First-principles data

Q: What does PET-OMat-S (machine-learned potential) give for Ge7C (Cm)?
A: The volume is 20.5 Å3/atom.

Task: estimate the rigid-ion Morse (force field) result for TiGeO4 (Cmmm, #65).
Answer: volume 9.9 Å3/atom

Task: estimate the MACE-MPA-0 (machine-learned potential) result for Hf2Si2SeS (P4mm) (+1.5% uniaxial strain along [001]).
Answer: volume 17.5 Å3/atom

Task: estimate the MACE-MPA-0 (machine-learned potential) result for WTi3O8 (C2/m, #12).
Answer: volume 11.1 Å3/atom

Q: What does GGA-PBEsol give for chalcopyrite CdSnAs2 (I-42d)?
A: The volume is 28.0 Å3/atom.

Q: What does PBE+D3(BJ) give for CrO3 (Ama2, #40) (uniaxial [100] strain of +3%)?
A: The volume is 14.8 Å3/atom.
Experiment gives unstrained CrO3 (Ama2) a volume of 14.71 Å³/atom (diffraction).

Task: estimate the rigid-ion Morse (force field) result for wurtzite MgO ((10-10) in-plane biaxial strain of +1%).
Answer: volume 12.1 Å3/atom
Measurements on unstrained MgO (Fm-3m) find a volume of 9.31 Å³/atom (296 K, diffraction).

Task: estimate the r²SCAN result for MgCl2 (Pnnm, #58).
Answer: volume 21.7 Å3/atom
In experiments on MgCl2 (P-3m1), the volume is 22.68 Å³/atom (diffraction).

Q: What does EAM (force field) give for Fe (I4/mmm, #139) ((001) in-plane biaxial strain of -1%)?
A: The volume is 12.1 Å3/atom.
Experiment gives unstrained Fe (Im-3m) a volume of 11.77 Å³/atom (300 K, diffraction).

Task: estimate the PBEsol+D3(BJ) result for LiH (Fm-3m, #225) (uniaxial [111] strain of +0.8%).
Answer: volume 7.3 Å3/atom
As measured, unstrained LiH (Fm-3m) has a volume of 8.16 Å³/atom (diffraction).

Q: What does GGA-PBE give for ScAlTa2O8 (Imm2, #44)?
A: The volume is 11.4 Å3/atom.

Q: What does vdW-DF-cx give for ordered SnS0.6Te0.4 (R-3m, #166)?
A: The volume is 27.5 Å3/atom.

Task: estimate the MACE-MPA-0 (machine-learned potential) result for Hf4CNS2 (P-3m1, #164).
Answer: volume 14.7 Å3/atom

Task: estimate the rigid-ion Morse (force field) result for cubic BaTiO3 (Pm-3m) (+1.2% biaxial strain in the (001) plane).
Answer: volume 13.0 Å3/atom
As measured, unstrained BaTiO3 (Pm-3m) has a volume of 12.87 Å³/atom (diffraction).

Task: estimate the GGA-PBE result for ordered Hf0.8Zr0.2C (R-3m, #166).
Answer: volume 12.6 Å3/atom

Task: estimate the MACE-MPA-0 (machine-learned potential) result for PdCo2Si6 (P-3m1, #164).
Answer: volume 14.0 Å3/atom